According to PBEsol+D3, defect chalcopyrite ZnGa2Te4 in I-4, no. 82 has a computed largest eigenvalue gap in the neighborhood of the Fermi level of 0.960 eV and a computed energy gap between occupied and unoccupied states of 0.960 eV. Experiment gives it a band gap of 1.35 eV (defect chalcopyrite, 298 K, structure assignment uncertain).

According to B3LYP, P_O (next to 1 W) in WMoO6 in P4cc, no. 103 (1 in 24) (remark: doubtful: the moment doesn't fit the electron count, so bands are partly filled on this k-mesh) has a computed largest eigenvalue gap in the neighborhood of the Fermi level of 0.664 eV, a computed energy gap between occupied and unoccupied states of 0.000 eV, a M_tot per cell of 2 Bohr magnetons and a largest single-site spin moment (m_max) of 0.704 Bohr magnetons.

At the rev-vdW-DF2 level, neutral Cu_i in 2H-WS2 (24-atom cell) shows a computed largest eigenvalue gap in the neighborhood of the Fermi level of 0.678 eV and a computed energy gap between occupied and unoccupied states of 0.000 eV. Experiment gives undoped WS2 (P63/mmc) a band gap of 1.35 eV (indirect, bulk).

According to HSE06@PBE, neutral V_S (site 2 of 5) in HfSn2S5Se in P3m1, no. 156 (36-atom cell) has a computed largest eigenvalue gap in the neighborhood of the Fermi level of 1.400 eV and a computed energy gap between occupied and unoccupied states of 1.400 eV.

At the HSE06@PBE level, GeSiS4 in I-4 shows a computed largest eigenvalue gap in the neighborhood of the Fermi level of 3.347 eV and a computed energy gap between occupied and unoccupied states of 3.347 eV.

At the LDA level, neutral Cu_i in WMoSe2Te2 in P3m1, no. 156 (24-atom cell) shows a computed largest eigenvalue gap in the neighborhood of the Fermi level of 0.271 eV and a computed energy gap between occupied and unoccupied states of 0.000 eV.

According to mBJ, As_Ge (site 3 of 5) in SiGe in Cm, no. 8 (10% As) has a computed largest eigenvalue gap in the neighborhood of the Fermi level of 0.873 eV and a computed energy gap between occupied and unoccupied states of 0.000 eV. When Si0.5Ge0.5 (alloy, amorphous) is measured, the optical gap is 1.45 eV (film, hydrogenated a-Si,Ge:H, about 50 at.% Ge, glow discharge, Tauc plot).

At the HSE06@PBE level, alpha-quartz GeO2 shows a computed largest eigenvalue gap in the neighborhood of the Fermi level of 5.054 eV and a computed energy gap between occupied and unoccupied states of 5.054 eV. Measurements on GeO2 (P3221) find a band gap of 6.6 eV (hexagonal, quartz type).

According to HSE06, InGaAlSb3 in Cm, no. 8 has a computed largest eigenvalue gap in the neighborhood of the Fermi level of 1.063 eV and a computed energy gap between occupied and unoccupied states of 1.063 eV.

At the PBE0 level, CdHfO3 in R3c, no. 161 shows a computed largest eigenvalue gap in the neighborhood of the Fermi level of 4.871 eV and a computed energy gap between occupied and unoccupied states of 4.871 eV.

According to GLLB-SC, Ru_Fe in ε-FeSi in P2_13, no. 198 (1 in 16) has a computed largest eigenvalue gap in the neighborhood of the Fermi level of 0.318 eV and a computed energy gap between occupied and unoccupied states of 0.318 eV. In the lab, undoped FeSi (cubic B20, P213) shows a band gap of 0.07 eV (single crystal, infrared reflectivity).

According to HSE06@PBE, Pb_Al (site 1 of 2) in AlF3 in Cmcm, no. 63 (1 in 6) has a computed largest eigenvalue gap in the neighborhood of the Fermi level of 4.992 eV, a computed energy gap between occupied and unoccupied states of 1.138 eV, a M_tot per cell of 0.986 Bohr magnetons and a largest single-site spin moment (m_max) of 0.316 Bohr magnetons. Measurements on undoped AlF3 (R-3c) find a band gap of 11.0 eV (approximate value).

At the HSE06+D3(BJ) level, cubic La2O3 in Ia-3, no. 206 shows a computed largest eigenvalue gap in the neighborhood of the Fermi level of 4.925 eV and a computed energy gap between occupied and unoccupied states of 4.925 eV. In the lab, La2O3 (C-form, Ia-3) shows an optical gap of 5.6 eV (film, onset of strong absorption, UV absorption edge).

According to PBE, neutral V_Si (6-fold site) in cubic Si3N4 (28-atom cell) has a computed largest eigenvalue gap in the neighborhood of the Fermi level of 2.402 eV and a computed energy gap between occupied and unoccupied states of 0.000 eV. Experimentally, undoped Si3N4 (cubic spinel, Fd-3m) has a band gap of 4.8 eV (powder, soft X-ray absorption and emission spectroscopy).

At the PW91 level, neutral Al_Ga (site 3 of 3) in Ga3AlO6 in R3, no. 146 (40-atom cell) shows a computed largest eigenvalue gap in the neighborhood of the Fermi level of 3.102 eV and a computed energy gap between occupied and unoccupied states of 3.102 eV. As measured, Al0.5Ga1.5O3 (alloy, monoclinic beta, C2/m) has a band gap of 5.15 eV (film, XPS energy loss onset).

At the PBEsol level, neutral V_O (site 5 of 6) in Al3GaO6 in Cm, no. 8 (40-atom cell) shows a computed largest eigenvalue gap in the neighborhood of the Fermi level of 2.523 eV and a computed energy gap between occupied and unoccupied states of 2.523 eV. In experiments on Al3GaO6 (alloy, R-3c), the band gap is 7.88 eV (film, XPS energy-loss onset).

According to HSE06+D3(BJ), Al4As3Sb in P3m1, no. 156 has a computed largest eigenvalue gap in the neighborhood of the Fermi level of 1.375 eV and a computed energy gap between occupied and unoccupied states of 1.375 eV.

According to r2SCAN, O_N (next to 3 In and 3 Sc) in Sc3InN4 in R-3m, no. 166 (25% O) has a computed largest eigenvalue gap in the neighborhood of the Fermi level of 1.430 eV and a computed energy gap between occupied and unoccupied states of 0.000 eV.

At the WC level, a sheet of Sb2Te3 shows a computed largest eigenvalue gap in the neighborhood of the Fermi level of 0.656 eV and a computed energy gap between occupied and unoccupied states of 0.656 eV.

According to WC, La3Al2GaO9 in P-3m1, no. 164 has a computed largest eigenvalue gap in the neighborhood of the Fermi level of 3.342 eV and a computed energy gap between occupied and unoccupied states of 3.342 eV.

According to HSE06, Si substituting for Sb (next to 6 Se) in a sheet of Sb2Se2Te (under -1.6% of biaxial strain in its plane, 12.5% Si) has a computed largest eigenvalue gap in the neighborhood of the Fermi level of 0.316 eV, a computed energy gap between occupied and unoccupied states of 0.230 eV, a M_tot per cell of 0.999 Bohr magnetons and a largest single-site spin moment (m_max) of 0.169 Bohr magnetons.

According to r2SCAN0, F_O (site 3 of 3) in Mg4ZnO5 in R-3m, no. 166 (1 in 20) has a computed largest eigenvalue gap in the neighborhood of the Fermi level of 4.377 eV and a computed energy gap between occupied and unoccupied states of 0.000 eV.

According to HSE06, ZrO2 in Ccce, no. 68 (under +1.5% of biaxial strain in the (110) plane) has a computed largest eigenvalue gap in the neighborhood of the Fermi level of 5.656 eV and a computed energy gap between occupied and unoccupied states of 5.656 eV. When ZrO2 (phase not stated) is measured, the band gap is 5.8 eV (gate oxide).

At the HSE06@PBE level, InGaO3 in P63/mmc shows a computed largest eigenvalue gap in the neighborhood of the Fermi level of 2.858 eV and a computed energy gap between occupied and unoccupied states of 2.858 eV. Measurements on InGaO3 (β-Ga2O3 type, C2/m) find a band gap of 3.3 eV (approximate).